First-principles data

Th2SrN2F4 (I4/mmm, no. 139) by r2SCAN+rVV10 → average volume per atom 16 Å^3/atom
Li3F2 (P-3m1, no. 164) by r2SCAN+rVV10 → average volume per atom 10 Å^3/atom
SrCo2O4 (P21/m) by r2SCAN+U → average volume per atom 11 Å^3/atom
IrRuNi (Imm2, no. 44) by r2SCAN → average volume per atom 13 Å^3/atom
LaIr3Al2 (P6/mmm) by r2SCAN → average volume per atom 18 Å^3/atom
Au2Th (P6/mmm, no. 191) by r2SCAN → average volume per atom 23 Å^3/atom [expt.: volume 22.25 Å³/atom (diffraction)]
BaNiPbSn3 (Cmcm) by PBE → average volume per atom 27 Å^3/atom
LiGaH4 (I-4) by r2SCAN → average volume per atom 14 Å^3/atom
BiBa2Sb2 (Immm, no. 71) by r2SCAN → average volume per atom 37 Å^3/atom [expt.: volume 36.55 Å³/atom (293 K, diffraction)]
Be2CuRu (P4/mmm, no. 123) by PBEsol → average volume per atom 10 Å^3/atom
PtGeTe (P213, no. 198) by r2SCAN+rVV10 → average volume per atom 21 Å^3/atom
Li4Si2B2O9 (P1) by r2SCAN → average volume per atom 9 Å^3/atom